We ran r2SCAN+SOC on cubic pyrochlore calcium pyrotantalate (uniaxial strain ε = -1.5% along [111]) and found that its theoretical smallest direct gap is 2.723 eV.
We ran PBEsol on ThTeF2 in Pmmn (-2.4% strain along [001], no Poisson relaxation) and found that its theoretical smallest direct gap is 1.301 eV.
When ScY2AlN4 in R-3m is calculated with HSE06, the theoretical smallest direct gap is 2.370 eV.
We ran HSE06 on GaNbO4 in C2/m and found that its theoretical smallest direct gap is 5.427 eV.
We ran HSE12s on ordered In0.2Ga0.8Sb in R3m and found that its theoretical smallest direct gap is 0.490 eV.
We ran r2SCAN50 on ordered ZnS0.4Se0.6 in Imm2 (+2.4% strain along [010], no Poisson relaxation) and found that its theoretical smallest direct gap is 5.095 eV. As measured, ZnS0.4Se0.6 (alloy, F-43m) has a band gap of 2.83 eV (film, optical transmittance).
We ran HSE06 on cesium potassium antimonide (CsK2Sb) in Fm-3m and found that its theoretical smallest direct gap is 1.596 eV. In experiments on it, the band gap is 1.0 eV (cubic, AlCu2Mn type, p-type).
When ordered Ga0.8Al0.2Sb in I-4 is calculated with HSE06, the theoretical smallest direct gap is 1.030 eV. Experiment gives Ga0.8Al0.2Sb (alloy, F-43m) a band gap of 0.94 eV (300 K, cast ingot, p-type 8.6e17 to 2.8e18 cm-3, optical).
We ran evGW0@r2SCAN on MoV2O8 in Cmm2 and found that its theoretical smallest direct gap is 2.932 eV.
We ran evGW0@r2SCAN on Zn2InAl3O8 in R-3m and found that its theoretical smallest direct gap is 5.523 eV.
We ran PBEsol on ordered CsAgSe0.5Te0.5 in P-6m2 (constrained to the Rb2Ag2SeTe lattice) and found that its theoretical smallest direct gap is 0.174 eV.
When SnHf2S6 in P-3m1 (1 GPa) is calculated with M08-HX, the theoretical smallest direct gap is 5.030 eV.